Computed values

ordered Cd<sub>0.75</sub>Zn<sub>0.25</sub>Se<sub>0.25</sub>Te<sub>0.75</sub> (R3m); PET-OMAD-S (machine-learned potential); incompressibility 44 GPa
Ti<sub>3</sub>AlC (Pm-3m), +2.25% strain along [110], no Poisson relaxation; r2SCAN-L; density of states within about 0.2 eV of the Fermi energy 0.639 states/eV per atom; elastic strain energy 5.984 meV atom⁻¹; σ<sub>uniaxial</sub> (tensile > 0) 6.101 GPa
SrRuNiO<sub>6</sub> (P312); HSE06 hybrid DFT (remark: doubtful: the run may have ended in a false, metastable or unconverged electronic or spin state); calculated bandgap energy 0.00 eV
LaAgNiZn (R3m); r2SCAN meta-GGA; resistivity ρ at 300 K 26.3 uOhm cm
SnZnSe<sub>2</sub> (R3m); DFT-LDA (remark: doubtful); electron effective mass m* 0.19 mₑ
Ta<sub>2</sub>GaC (R3m); HSE06 hybrid DFT; lowest optical phonon frequency at Γ (imaginary shown as negative) 110.4 cm⁻¹
cobalt ditelluride (P-3m1); DFT (PBEsol); atomic volume 21.6 Å³/atom [measured: CoTe2 (Pnnm): volume = 21.60 Å³/atom (diffraction)]
Mg2MnHgTe4 (P3m1), on the lattice of Mg2CdHgTe4; DFT (PBEsol) (remark: without LO-TO splitting); highest phonon wavenumber at q = 0 (without LO–TO splitting) 257 cm⁻¹
L12 FePd<sub>3</sub>; DFT (PBEsol); density of states within about 0.4 eV of the Fermi energy 1.023 states/eV per atom; spin polarization near E<sub>F</sub> -50.47 %; highest Gamma-point phonon wavenumber of the calculated cell 264.8 cm⁻¹; maximum local spin moment 3.318 μB [measured: ordered moment = 2.86 μB (Cu3Au type, for Fe)]
cobalt thiogallate (I-4); HSE06 hybrid DFT; calculated bandgap energy 3.02 eV
W<sub>2</sub>SiP (P4mm); DFT-LDA; atomic volume 13.6 Å³/atom
Ta2WNb2 (I4mm); PET-OMat-S (machine-learned potential); formation enthalpy -0.02 eV/atom
CdSiS<sub>3</sub> (R-3); optPBE-vdW; reciprocal of the direction-averaged inverse hole effective mass 0.681 mₑ; G<sub>H</sub> 18.07 GPa; Young's modulus E in the Hill approximation 49.90 GPa; stiffness matrix element C11 142.2 GPa; stiffness matrix element C12 67.98 GPa
ordered AgIn<sub>0.5</sub>Ga<sub>0.5</sub>SeTe (C2), biaxial ε<sub>∥</sub> = +2%, (001) plane; DFT-LDA (remark: doubtful: the gap is so narrow that the bands may be crossed or inverted); calculated bandgap energy 0.07 eV
Ba<sub>2</sub>CaSe<sub>3</sub> (P-3m1); DFT (PBEsol); formation enthalpy -2.03 eV/atom
Ca3Mg3La4 (P2/m); DFT (PBEsol); a 5.766 Å; length of lattice vector b 3.761 Å; c lattice constant 14.90 Å; lattice angle β of the conventional cell 96.73 deg
Ni<sub>5</sub>SiAs (P4/mmm); HSEsol; atomic volume 11.2 Å³/atom
TaTi2N3 (P31m); DFT (PBEsol) (remark: without LO-TO splitting); highest phonon wavenumber at q = 0 (without LO–TO splitting) 604 cm⁻¹
MgZn<sub>2</sub>WO<sub>6</sub> (R3); DFT (PBEsol); calculated smallest valence-to-conduction band gap at the same k-point 2.956 eV
calcite (calcium carbonate); SevenNet-0+D3(BJ) (machine-learned potential); atomic volume 12.4 Å³/atom [measured: volume = 12.29 Å³/atom (298 K, diffraction)]
In<sub>6</sub>AlP<sub>5</sub>As<sub>2</sub> (R3m); HSE06 hybrid DFT (remark: doubtful: it includes the strain energy of another functional's geometry); formation enthalpy -0.38 eV/atom
anti-NiAs-type niobium mononitride, biaxial ε<sub>∥</sub> = +0.5%, (11-20) plane; HSE06 hybrid DFT; density of states within about 0.2 eV of the Fermi energy 0.128 states/eV per atom; elastic strain energy 1.168 meV atom⁻¹; average in-plane normal stress (+ tensile, − compressive) 3.643 GPa
Ti<sub>3</sub>Pt (Pm-3n), +4.5% shear, axes [001] and [110]; revTPSS; density of states within about 0.2 eV of the Fermi energy 1.214 states/eV per atom
NbTiZnIn (P4mm), lattice parameters set to HfTiZnIn values; r2SCAN meta-GGA; ρ<sub>ab</sub> (phonon-limited, 300 K) 21.42 uOhm cm; c-axis ρ<sub>e</sub>-ph at 300 K 109.0 uOhm cm; electron-phonon mass enhancement parameter λ 0.294; electron MFP at 300 K 6.420 nm
NbTaCr (Imma); DFT-LDA; density of states within about 0.2 eV of the Fermi energy 0.576 states/eV per atom
Cu3Au-type PtNi<sub>3</sub>; r2SCAN meta-GGA; atomic volume 11.9 Å³/atom
ordered Sn<sub>0.875</sub>Ge<sub>0.125</sub> (Cm); HSE06 hybrid DFT (remark: doubtful: it includes the strain energy of another functional's geometry); formation enthalpy 0.04 eV/atom
CaAgZnSi<sub>2</sub> (I-4m2), biaxial ε<sub>∥</sub> = +1.5%, (001) plane; PET-OMat-S (machine-learned potential) (remark: without LO-TO splitting); highest phonon wavenumber at q = 0 (without LO–TO splitting) 438 cm⁻¹
YInS<sub>2</sub> (R-3m); DFT (PBEsol) (remark: without LO-TO splitting); highest phonon wavenumber at q = 0 (without LO–TO splitting) 260 cm⁻¹
ordered Mg<sub>0.25</sub>Zn<sub>0.75</sub>GeO<sub>3</sub> (C2); r2SCAN meta-GGA; atomic volume 11.1 Å³/atom
MoSi2C3 (P3m1); HSE06 hybrid DFT; formation enthalpy 0.13 eV/atom
elpasolite Cs<sub>2</sub>NaYBr<sub>6</sub> (Fm-3m); DFT (PBEsol); calculated smallest valence-to-conduction band gap at the same k-point 4.175 eV